Simulation summary

O7Ti2Tl6 (C2/m); r2SCAN+rVV10; volume per atom 20 Å^3/atom
O6Pb2ThZr (P4bm); HSE06; volume per atom 17 Å^3/atom
Ge4S6Th (P-1); r2SCAN+rVV10; volume per atom 25 Å^3/atom
HfSe2 (R-3m); rev-vdW-DF2; volume per atom 26 Å^3/atom
NSb2Ti6 (P-3m1); r2SCAN; volume per atom 16 Å^3/atom
ordered Mg0.8Zn0.2O (I4/m); r2SCAN; volume per atom 9 Å^3/atom
PbBiTe4 (R-3m); r2SCANh; volume per atom 36 Å^3/atom
Ca3Y2C10 (Immm); r2SCAN; volume per atom 15 Å^3/atom
ordered Mg0.375Cd0.625Se2 (R-3); r2SCAN+rVV10; volume per atom 24 Å^3/atom
BaKNb2O6 (Fm-3m); r2SCAN; volume per atom 13 Å^3/atom
S2Sc2Se (R-3m); HSE06+D3; volume per atom 21 Å^3/atom
ZnTa2O6 (R3); HSEsol; volume per atom 12 Å^3/atom [experimental value: ZnTa2O6 (Pbcn): volume 11.32 Å³/atom (diffraction)]